{"compound": "ScTi4Mn2", "space_group": "R-3m", "system": "(10-11) surface", "method": "r2SCAN", "surface energy [J/m2]": 1.80}
{"compound": "melilite-type Sr2MgGe2O7", "method": "r2SCAN", "formation energy [eV/atom]": -2.61}
{"compound": "intermetallic Pu5AgHg2", "space_group": "I4/mcm", "method": "r2SCAN", "density [g/cm³]": 12.94, "energy above competing phases [meV/atom]": 85, "cohesive energy [eV/atom]": 2.63, "states at Fermi level [per eV per atom]": 1.42}
{"compound": "CaCr2O4", "space_group": "Pmma", "method": "HSE06", "net magnetic moment [μB/atom]": 0.00}
{"compound": "CoNi2Zn2P2S2", "space_group": "P1", "method": "r²SCAN+rVV10", "formation energy [eV/atom]": -0.64}
{"compound": "calcium manganese ruthenium oxide Ca2MnRuO6", "space_group": "P21/c", "system": "(010) surface plane", "method": "r2SCAN", "work function [eV]": 4.93}
{"compound": "α-bismuth ferrite (0001)", "method": "r²SCAN+U", "surface energy [J/m2]": 1.06}
{"compound": "tantalum germanide Ta4Ge", "space_group": "Pnnm", "method": "r2SCAN", "density [g/cm³]": 15.16, "energy above competing phases [meV/atom]": 101, "cohesive energy [eV/atom]": 7.30, "states at Fermi level [per eV per atom]": 0.82}
{"compound": "ScSbSe2", "space_group": "P21/m", "method": "r²SCAN+rVV10", "volume [Å³/atom]": 26.3}
{"compound": "intermetallic Fe2Sn13", "space_group": "P-1", "method": "r2SCAN", "net magnetic moment [μB/atom]": 0.00}
{"compound": "strontium iridium oxide Sr2IrO5", "space_group": "Pnma", "method": "r2SCAN", "net magnetic moment [μB/atom]": 0.00}
{"compound": "silica (SiO2)", "space_group": "I-42d", "measured": "SiO2 (P3221): volume 13.03 Å³/atom (diffraction)", "method": "PBE0", "volume [Å³/atom]": 14.2}
{"compound": "A15 Nb3Ga (210)", "method": "r2SCAN", "work function [eV]": 4.11}
{"compound": "intermetallic Cr4Co7Ga3", "space_group": "R-3m", "method": "r2SCAN", "bulk modulus [GPa]": 219}
{"compound": "aluminum boride Al2B", "space_group": "P21/c", "method": "r2SCAN", "formation energy [eV/atom]": -0.01}
{"compound": "Ti5W3In2", "space_group": "P4/mmm", "method": "r2SCAN", "volume [Å³/atom]": 17.2}
{"compound": "intermetallic Fe3Pt", "space_group": "Pm-3n", "system": "double counting: fixed, bands: r2scan, kelvin: 600", "method": "r²SCAN+DMFT at 600 K with a fixed double counting", "magnetic ions' share of the states at the poorer edge of the gap by DMFT, taken as 0 if there is no gap or a wide band sets it [%]": 0.00, "mean lasting moment of the Fe atoms by DMFT [μB]": 2.22}
{"compound": "ScTiCoPd4Pt", "space_group": "P4/mmm", "method": "r2SCAN", "formation energy [eV/atom]": -0.72}
{"compound": "LiZr2Co4Pd2In3 (010)", "space_group": "Immm", "method": "r2SCAN", "surface energy [J/m2]": 1.43}
{"compound": "Zn4B6O13", "space_group": "I-43m", "method": "HSE06", "formation energy [eV/atom]": -2.24}
{"compound": "InGaO2", "space_group": "P21/m", "method": "r2SCAN", "calculated band gap [eV]": 0.00}
{"compound": "manganese scandium oxide MnScO3", "space_group": "Cc", "method": "r2SCAN", "shear modulus [GPa]": 75, "Young's modulus [GPa]": 197}
{"compound": "strontium nickel oxide Sr10Ni5O19", "space_group": "Immm", "method": "r²SCAN+U", "shear modulus [GPa]": 65, "Young's modulus [GPa]": 163}
{"compound": "intermetallic MgVBe2", "space_group": "Pmm2", "method": "r2SCAN", "density [g/cm³]": 2.83, "energy above competing phases [meV/atom]": 218, "cohesive energy [eV/atom]": 3.46, "states at Fermi level [per eV per atom]": 0.36}
{"compound": "Fe2P3O10Cl", "space_group": "C2", "method": "r2SCAN", "formation energy [eV/atom]": -2.05}
{"compound": "NiTcO3", "space_group": "R-3", "method": "HSE06", "net magnetic moment [μB/atom]": 0.00}
{"compound": "cobalt iridium oxide Co2IrO4", "space_group": "Imma", "method": "r²SCAN+U", "formation energy [eV/atom]": -1.11}
{"compound": "BaV2Sb2", "space_group": "I4/mmm", "method": "r2SCAN", "formation energy [eV/atom]": -0.55}
{"compound": "aluminum tin arsenide Al2SnAs2", "space_group": "Amm2", "method": "PET-MAD, harmonic, on a structure that the potential relaxed and DFT didn't", "lowest optical phonon at Γ (negative if imaginary) by a learned potential [cm⁻¹]": 20, "highest phonon at Γ without the LO shift by a learned potential [cm⁻¹]": 394, "lowest phonon among the waves that double the cell (negative if imaginary) by a learned potential [cm⁻¹]": -3, "top of the phonon spectrum by a learned potential [cm⁻¹]": 394}
{"compound": "Ag2BiIO6", "space_group": "C2/m", "method": "HSE06", "calculated least direct gap [eV]": 2.45}
{"compound": "Na21CdZr12O35(NO2)", "space_group": "Pm", "method": "HSE06", "volume [Å³/atom]": 12.8}
{"compound": "manganese platinum silicide Mn4Pt2Si", "space_group": "Pmmm", "method": "r2SCAN", "formation energy [eV/atom]": -0.46}